{"compound": "beta-InSe", "space_group": "P6_3/mmc, #194", "method": "hybrid DFT (HSE06)", "computed lowest direct bandgap [eV]": 0.977, "experiment": "band gap = 1.28 eV"}
{"compound": "MoWS3Te", "space_group": "P3m1, #156", "method": "GW (G0W0 from PBE)", "computed lowest direct bandgap [eV]": 1.647}
{"compound": "GaSbO4", "space_group": "P3_121, #152", "method": "WC", "computed lowest direct bandgap [eV]": 2.220}
{"compound": "TaAlO4", "space_group": "C2/m, #12", "system": "-1.5% strain along the [010] axis, no transverse cell relaxation", "method": "DFT (PBE)", "computed lowest direct bandgap [eV]": 4.440}
{"compound": "GeBi4Te7", "space_group": "P-3m1, #164", "method": "HSE06@PBE", "computed lowest direct bandgap [eV]": 0.660, "experiment": "band gap = 0.21 eV (electrical resistivity)"}
{"compound": "SnMgSSe", "space_group": "P-6m2, #187", "method": "DFT (r2SCAN)", "computed lowest direct bandgap [eV]": 0.810}
{"compound": "Zn3SeTe2", "space_group": "I-4m2, #119", "system": "uniaxial [001] strain of +2.4%", "method": "PBE0@PBE", "computed lowest direct bandgap [eV]": 2.601}
{"compound": "ordered In0.75Al0.25N", "space_group": "P3m1, #156", "method": "GW (G0W0 from PBE)", "computed lowest direct bandgap [eV]": 0.741}
{"compound": "GeSSe", "system": "two-dimensional structure", "method": "hybrid DFT (HSE06)", "computed lowest direct bandgap [eV]": 0.819}
{"compound": "HgMg3S3Se", "space_group": "P3m1", "method": "DFT (r2SCAN)", "computed lowest direct bandgap [eV]": 1.260}
{"compound": "zircon-type ScPO4", "space_group": "I41/amd", "method": "DFT (r2SCAN)", "computed lowest direct bandgap [eV]": 5.552}
{"compound": "AlGaIn6N8", "space_group": "P3m1, #156", "system": "uniaxial [0001] strain of -4.5%", "method": "DFT (PBEsol)", "computed lowest direct bandgap [eV]": 0.423}